Computed values

We ran PBE+D3 on Na$_2$MnGe$_2$Se$_6$ [I4/mcm] (remark: D3 may have made this false) and found that its a-axis lattice constant is 7.639 Å and its unit-cell edge length c is 18.755 Å. Measurements on Na2MnGe2Se6 (I4/mcm) find a = 7.772, c = 19.077 Å (153 K, diffraction). We ran MS2 on chalcopyrite CdGeP2 [I-42d] and found that its a-axis lattice constant is 5.740 Å and its unit-cell edge length c is 10.786 Å. Experiment gives CdGeP2 (I-42d) a = 5.741, c = 10.775 Å (chalcopyrite, 298 K). When Eu$_2$ZnGe$_2$OS$_6$ [P-42$_1$m] is calculated with rVV10, the a-axis lattice constant is 9.420 Å and the unit-cell edge length c is 6.163 Å. Measurements on it find a = 9.397, c = 6.159 Å (powder XRD). We ran revTPSS on Mg3Al2Si3O12 [Ia-3d] and found that its a-axis lattice constant is 11.493 Å. As measured, it has a = 11.457 Å (diffraction). We ran GGA-PBE on TlTaS3 [Pnma] and found that its a-axis lattice constant is 9.470 Å and its unit-cell edge length c is 14.701 Å. As measured, it has a = 9.228, b = 3.503, c = 14.209 Å (diffraction, on the paper's own axes). We ran BLYP on β-AgI and found that its a-axis lattice constant is 4.816 Å and its unit-cell edge length c is 7.894 Å. As measured, it has a = 4.596, c = 7.5 Å (iodargyrite, zincite type, 298 K, X-ray diffraction). We ran MS2 on ferruccite (NaBF4) [Cmcm] and found that its a-axis lattice constant is 6.813 Å, its lattice constant b is 6.135 Å and its unit-cell edge length c is 6.820 Å. When it is measured, a = 6.837, b = 6.262, c = 6.792 Å (diffraction, on the paper's own axes). When orthorhombic ZnSb is calculated with revPBE+D3, the a-axis lattice constant is 6.129 Å, the lattice constant b is 7.642 Å and the unit-cell edge length c is 7.993 Å. As measured, it has a = 6.205, b = 7.746, c = 8.103 Å (orthorhombic ZnSb, 300 K, powder XRD, on the paper's own axes). When hexagonal Sc$_3$In [P6$_3$/mmc] is calculated with vdW-DF3-opt2, the a-axis lattice constant is 6.346 Å and the unit-cell edge length c is 5.165 Å. When it is measured, a = 6.421, c = 5.183 Å (diffraction). We ran PBE0 on orthorhombic HoFeO$_3$ and found that its a-axis lattice constant is 5.571 Å, its lattice constant b is 7.588 Å and its unit-cell edge length c is 5.247 Å. In experiments on HoFeO3 (Pnma), a = 5.591, b = 7.602, c = 5.278 Å (orthorhombic perovskite, 300 K, Pnma setting, powder X-ray diffraction, on the paper's own axes). When tetragonal Na$_3$PS$_4$ is calculated with vdW-DF-cx, the a-axis lattice constant is 6.926 Å and the unit-cell edge length c is 7.062 Å. Measurements on it find a = 6.952, c = 7.076 Å (tetragonal). When CsErZnTe$_3$ [Cmcm] is calculated with r2SCANh, the a-axis lattice constant is 4.391 Å, the lattice constant b is 17.089 Å and the unit-cell edge length c is 11.619 Å. Experiment gives it a = 4.36, b = 16.706, c = 11.534 Å (153 K, diffraction, on the paper's own axes).